Calculated properties

With r²SCAN, we obtain for InPt in P6/mmm, no. 191 a calculated band gap of 0.00 eV. With r²SCAN, we obtain for InCuFe2Ta2HfSb2 (101) in Imm2, no. 44 (no spin) (remark: may be polar) a surface energy of 1.92 J/m². Calculations on Ir2Co8Mn5Si5 in I4/m, no. 87 with r²SCAN yield a calculated band gap of 0.00 eV. Calculations on Ga4Co3Mg9O9 in P4/mmm, no. 123 with r²SCAN (remark: the magnetic order is undecided) yield a largest atomic moment of 0.87 μB, a magnetisation of 0.03 T, a size of the spin polarisation at Fermi level of 18 % and a lead of parallel spins over the best other order of -3 meV per magnetic atom. With HSE, we obtain for Zn2Ni(BF4)2F6 in P-3 a calculated band gap of 3.43 eV. Calculations on ordered Hf0.75Zr0.25S2 in R-3m, no. 166 with r2SCAN+rVV10 yield a volume of 22.8 Å³ per atom. With r2SCAN+rVV10, we obtain for scandium(III) telluride (Sc2Te3) in P63/mcm, no. 193 a formation energy of -1.40 eV per atom. Calculations on Ga4Co5Fe in P4/mmm, no. 123 with r²SCAN yield a surface energy of the lowest termination of the easiest face of 1.55 J/m² and a work function of the lowest termination of the easiest face of 4.82 eV. With the study of a defect (r2SCAN+rVV10, along one configuration coordinate), we obtain for an In dopant on a Sn site (In_Sn) in IrSnI5 in P21, no. 4 (remark: relaxed again to a volume 8% smaller than its try's) a room-temperature width of the acceptor's emission band of 0.16 eV. With HSE, we obtain for ytterbium(II) chloride (YbCl2) in P42/mnm, no. 136 a volume of 29.9 Å³ per atom. In the lab, YbCl2 (Pbca) shows a volume of 25.61 Å³/atom (diffraction). Calculations on Fe2PtSi in F-43m with r²SCAN yield a shear modulus of 66 GPa and a Young's modulus of 179 GPa. With r2SCAN+rVV10, we obtain for VSc2O5 in Cmc21, no. 36 (remark: the magnetic order is undecided) a net magnetic moment of 0.00 μB per atom.